Calculated properties

[PW91] In3GaP4 in #47: cell volume per atom = 21.7 Å³ per atom
[PET-MAD-S 1.6 (machine-learned potential)] Cd2Sb2O7 in C2/m: cell volume per atom = 15.6 Å³ per atom
[PBE] Zr2PtNiSn2 in #160, +3% uniaxial strain along [1-100]: cell volume per atom = 21.0 Å³ per atom
[PBE] epsilon-FeSi in #198: cell volume per atom = 11.0 Å³ per atom
[MACE-MPA-0 (machine-learned potential)] NiAg2Zn in #123: cell volume per atom = 15.2 Å³ per atom
[PBEsol] PbSnO2Se in I4mm: cell volume per atom = 17.5 Å³ per atom
[PBEsol] TiNiSi in F-43m: cell volume per atom = 14.0 Å³ per atom; vs measured: TiNiSi (Pnma): volume 13.19 Å³/atom (diffraction)
[MS2] CsCl-type LaHg: cell volume per atom = 29.0 Å³ per atom; vs measured: volume 28.85 Å³/atom (diffraction)
[optB86b-vdW] TiWSi4 in F222: cell volume per atom = 13.8 Å³ per atom
[MACE-MPA-0 (machine-learned potential)] Cr3FeSi4 in #146: cell volume per atom = 12.2 Å³ per atom
[r2SCAN+rVV10] RuO4 in C2/c, at 4 GPa: cell volume per atom = 12.4 Å³ per atom
[PET-OMat-S (machine-learned potential)] Zr6BSnSi in #189: cell volume per atom = 19.8 Å³ per atom
[PBE] rutile SnO2: cell volume per atom = 12.8 Å³ per atom; vs measured: volume 11.91 Å³/atom (diffraction)
[PBE] cubic CaZrO3 in Pm-3m, started as Cmmm: cell volume per atom = 14.2 Å³ per atom; vs measured: volume 12.99 Å³/atom (diffraction)
[PBE+D3(BJ)] WMo2ReSe8 in Pmm2, -1% biaxial strain in the (010) plane: cell volume per atom = 19.3 Å³ per atom
[PW91] K5AgS3 in P-62m: cell volume per atom = 33.4 Å³ per atom
[GFN1-xTB (tight binding)] ZrTi6N7 in #166: cell volume per atom = 9.2 Å³ per atom
[PBE] Pt2GeSi in Pmc21, -3% biaxial strain in the (001) plane: cell volume per atom = 15.8 Å³ per atom
[Stillinger-Weber (force field)] open-framework Si (Si24) in #63: cell volume per atom = 22.1 Å³ per atom; vs measured: Si (Fd-3m): volume 20.02 Å³/atom (298 K, diffraction)
[PET-OMat-S (machine-learned potential)] MoCrSb4 in #10: cell volume per atom = 23.4 Å³ per atom
[PBE] ZrTi3Si4 in #36, -1.5% biaxial strain in the (100) plane: cell volume per atom = 15.4 Å³ per atom
[r2SCAN] VSe in #63: cell volume per atom = 18.5 Å³ per atom; vs measured: VSe (P63/mmc): volume 16.59 Å³/atom (diffraction)
[r2SCAN] CsCl-type BeNi: cell volume per atom = 8.7 Å³ per atom
[BLYP] Mg2SSe in #156, at 2 GPa: cell volume per atom = 25.1 Å³ per atom
[rev-vdW-DF2] SnPb3Se2Te2 in Pm: cell volume per atom = 31.9 Å³ per atom
[PBEsol] In2PN in P3m1, at 1 GPa: cell volume per atom = 19.9 Å³ per atom
[MACE-MPA-0 (machine-learned potential)] TiOHCl in #25, -0.8% biaxial strain in the (001) plane: cell volume per atom = 12.6 Å³ per atom
[PW91] BaAu2 in #191: cell volume per atom = 29.0 Å³ per atom; vs measured: volume 27.44 Å³/atom (diffraction)
[MACE-MPA-0 (machine-learned potential)] Lu2Si2O7 in Fd-3m, +0.5% uniaxial strain along [110]: cell volume per atom = 9.9 Å³ per atom; vs measured: unstrained Lu2Si2O7 (C2/m): volume 12.51 Å³/atom (293 K, diffraction)
[PET-OMAD-S (machine-learned potential)] HgNCl in #14, at 4 GPa: cell volume per atom = 21.2 Å³ per atom
[CHGNet 0.3.0 (machine-learned potential)] GeSi7C8 in #156: cell volume per atom = 10.7 Å³ per atom
[PET-OMAD-S (machine-learned potential)] Ge9Si in R3m: cell volume per atom = 22.5 Å³ per atom